Simulation summary

HSE06@PBE predicts that W$_{2}$CdZnO$_{8}$ (No. 3) has a calculated band gap of 4.7 eV. DFT-PBE gives YSc2AlN4 (P1) a calculated band gap of 0.6 eV. DFT-PBE predicts that AgFe (No. 166) (ε$_{biax}$ = +1.6% in the (10$\bar{1}$0) plane, all other strains zero) has a calculated band gap of 0.0 eV. DFT (LDA) gives SnCdO2 (P4mm) (at 6 GPa) (remark: doubtful: the gap is so narrow that the bands may be crossed or inverted) a calculated band gap of 0.1 eV. PBE+D3(BJ) gives wurtzite aluminum nitride (lattice fixed to that of GaN) a calculated band gap of 3.4 eV. Experiment gives unstrained AlN (2H, P63mc) a band gap of 6.2 eV (300 K). GFN1-xTB (tight binding) predicts that 2H-tungsten diselenide (ε$_{biax}$ = +3% in the (0001) plane, all other strains zero) has a calculated band gap of 1.2 eV. Measurements on unstrained WSe2 (2H, P63/mmc) find a band gap of 1.2 eV. HSEsol gives SnTiBa$_{2}$O$_{6}$ (No. 123) (uniaxial ε_[001] = +2.4%, ε$_{⊥}$ = 0) a calculated band gap of 2.8 eV. DFT-r2SCAN predicts that YScGaN3 (P3m1) (on the lattice of YScInN3) has a calculated band gap of 1.3 eV. rSCAN gives SnO2 (P3221) (on the lattice of TiO2) a calculated band gap of 2.4 eV. In the lab, unstrained SnO2 (rutile, P42/mnm) shows a band gap of 3.7 eV (0 K). PBE0 predicts that Bi$_{3}$SbTe$_{6}$ (No. 160) has a calculated band gap of 0.8 eV. GFN1-xTB (tight binding) gives ordered Ge$_{0.75}$Si$_{0.25}$ (No. 115) (under uniaxial strain of +1% in the [001] direction) a calculated band gap of 0.2 eV. DFT-PBE gives In$_{2}$CuAg$_{5}$ (No. 25) (uniaxial ε_[010] = +3%, ε$_{⊥}$ = 0) a calculated band gap of 0.0 eV.